Calculated properties

r2SCAN+SOC predicts that tetragonal In9LaCa2 in I4/mmm (I4/mmm chemical order, 67% hetero-pairs) (remark: doubtful: it includes the strain energy of another functional's geometry) has an E_f of -0.5 eV/atom.

DFT (r2SCAN) gives monoclinic Zn2Cu4SiGeSe6Te2 in Pm (shear strain of +5.4% between the [010] and [100] directions) an energy difference ΔE with respect to the unstrained lattice of 7.000 meV/atom and a shearing stress of 1.815 GPa.

DFT-PBEsol gives hexagonal SnInAu6 in P-6m2 a k (193 nm) of 1.747.

DFT-PBEsol gives PtSn4-type Sn4Ir ([001] axis strained uniaxially by -2%) a cell volume per atom of 23 Å^3/atom. As measured, unstrained Sn4Ir (I41/acd) has a volume of 22.66 Å³/atom (diffraction).

DFT (r2SCAN) gives V2CrMn3 in R-3m an elastic stiffness c33 of 402.9 GPa, an elastic stiffness c44 of 64.21 GPa, a VRH Poisson's ratio of 0.373, a longitudinal wave speed cL in a polycrystal of 6.909 km/s, a speed of sound (shear waves, polycrystal) of 3.113 km/s and a Debye temperature from elastic constants of 460.0 K.

rMS-RPBEl predicts that Hf2Ga2C in R-3m has a DOS near EF (about ±0.2 eV) of 0.424 states/eV per atom.

DFT (LDA) gives cubic lanthanum titanium trioxide a cell volume per atom of 12 Å^3/atom. Experiment gives it a volume of 12.05 Å³/atom (diffraction).

DFT (r2SCAN) predicts that Au8Ag3 in C2/m has an a-axis lattice constant of 9.240 Å, a cell length b of 4.099 Å, a cell parameter along the c axis of 10.50 Å, a ρ of 16.42 g/cm³, an avg. NN distance rNN of 2.903 Å and a conventional unit-cell parameter β of 104.9 deg.